DFT results

Measurements on ScVO4 (I41/amd) find a = 6.779, c = 6.132 Å (powder X-ray diffraction) and a density of 3600 kg/m³, or 3.6 g/cm³. r2SCAN gives zircon-type scandium vanadate a unit-cell parameter a of 6.798 Å, a cell parameter along the c axis of 6.132 Å, a D_calc of 3.748 g/cc, an avg. NN distance rNN of 1.778 Å and a d_min(V–any atom) of 1.707 Å.